When the O$_\text{i}^{0}$ defect in AsB$_{6}$Ga (space group C2) (32-atom supercell, referenced to the pure elements) is calculated with PBE, the formation energy E$_{f}$ is -1.1 eV.
We ran r2SCAN on Al$_{4}$As$_{3}$Ga$_{2}$P$_{2}$Sb (space group P1) and found that its reciprocal of the direction-averaged inverse hole effective mass is 0.253 m0 and its mixing enthalpy with respect to Cm GaAl$_{2}$PAs$_{2}$ and Cm GaAl$_{2}$PSb$_{2}$ is 8.827 meV per atom.
When the (110) surface of diamond cubic Si (space group Fd-3m) (11.5 Å film, hydrogen-capped) is calculated with WC, the computed direct band gap is 0.849 eV. When bulk Si (Fd-3m) is measured, the smallest direct gap is 3.4 eV (300 K).
We ran revPBE+D3(BJ) on the (11-20) surface of Zn2SSe (space group P3m1) (9.9 Å film) and found that its computed direct band gap is 2.235 eV.
We ran PET-OMAD-S (machine-learned potential) on the (11$\bar{2}$0) facet of ordered Si$_{0.5}$Ge$_{0.25}$Sn$_{0.25}$ (space group P3m1) (H-terminated 6.1 Å slab) and found that its surface energy γ relative to the bulk crystal and gas-phase H$_{2}$ is 0.209 J m⁻².
We ran PBEsol on ZrWN2 (space group P-6m2) and found that its mean atomic volume is 13 A^3/atom.
We ran PBEsol on the (110) facet of TeZn (space group F$\bar{4}$3m) (8.6 Å slab) and found that its ionization potential is 5.2 eV. When the (110) surface of TeZn (F-43m) is measured, the ionisation energy is 5.75 eV ((110) face).
We ran MACE-MPA-0 (machine-learned potential) on FeMnO$_{8}$Ti$_{4}$ (space group F$\bar{4}$3m) and found that its arithmetic mean of the Voigt and Reuss shear moduli is 19.82 GPa, its VRH Young's modulus is 56.97 GPa, its highest zone-center phonon frequency of the computed cell is 564.9 cm⁻¹ and its mixing enthalpy with respect to Fd$\bar{3}$m MnTi$_{2}$O$_{4}$ and Fd$\bar{3}$m FeTi$_{2}$O$_{4}$ is 8.898 meV per atom.